Computed values

[DFT-r2SCAN] Ac3GeSe2 (space group Immm), (103) surface: E_vac − E_F = 2.5 eV
[DFT-r2SCAN] Si2C2O (space group #166): D_calc = 3.17 g/cm³, cohesion energy = 6.33 eV per atom
[DFT-HSE06] potassium trivanadate (space group #7): calculated band-gap energy = 3.6 eV; vs expt.: KV3O8 (P21/m): band gap = 1.91 eV (powder, diffuse reflectance)
[r2SCAN+rVV10] ordered Cd0.75Zn0.25Te (space group #186): D_calc = 5.76 g/cm³, energy relative to competing phases = 8 meV atom⁻¹, cohesion energy = 2.47 eV per atom